DFT results

CGeNbTi (P6_3mc, no. 186) by HSE06 -> density of states within about 0.2 eV of the Fermi level 0.417 states/eV per atom
BPtRh2Sc (P4/mmm, no. 123) by r²SCAN -> density of states within about 0.2 eV of the Fermi level 0.053 states/eV per atom
SnSi3 (P-6m2), on the lattice of GeSi3 by HSE06 -> density of states within about 0.2 eV of the Fermi level 0.093 states/eV per atom
alpha-Sn (Fd-3m, no. 227), at 1 GPa by LDA -> density of states within about 0.2 eV of the Fermi level 0.053 states/eV per atom
CGeSi (P3m1, no. 156) by HSE12s+SOC -> density of states within about 0.2 eV of the Fermi level 0.153 states/eV per atom
ordered Ta2.5Nb0.5C2 (P4/m, no. 83) by r²SCAN -> density of states within about 0.2 eV of the Fermi level 0.398 states/eV per atom
BFe (Cmcm, no. 63), (001) in-plane biaxial strain of +2.4%, no out-of-plane cell relaxation by WC -> density of states within about 0.2 eV of the Fermi level 0.705 states/eV per atom, mean Fermi velocity 3.018 10⁵ m/s, spin polarisation near the Fermi level -45.74 %, largest spin moment on one atom 1.677 μB; vs expt.: unstrained BFe (Pnma): ordered moment = 1.1 μB (for Fe, 4 K, magnetisation)
AgAl (Cmcm, no. 63), cell parameters taken from AgSn by HISS+SOC (remark: doubtful: it relaxed to a cell whose proportions differ from the given one's by over 8%) -> density of states within about 0.2 eV of the Fermi level 0.294 states/eV per atom, mean Fermi velocity 10.45 10⁵ m/s
Au3PdTi2 (P4mm, no. 99) by r2SCAN+SOC -> density of states within about 0.2 eV of the Fermi level 0.501 states/eV per atom
AgAuCaLa (F-43m, no. 216) by WC -> density of states within about 0.2 eV of the Fermi level 0.760 states/eV per atom, mean Fermi velocity 4.413 10⁵ m/s
B20 NiSi (P2_13, no. 198), -3% (001) biaxial strain by AM05 -> density of states within about 0.2 eV of the Fermi level 0.271 states/eV per atom, energy relative to the unstrained cell 9.930 meV/atom, mean in-plane stress, positive in tension -4.406 GPa
Nb2WTiC4 (Cm) by HSE06 -> density of states within about 0.2 eV of the Fermi level 0.350 states/eV per atom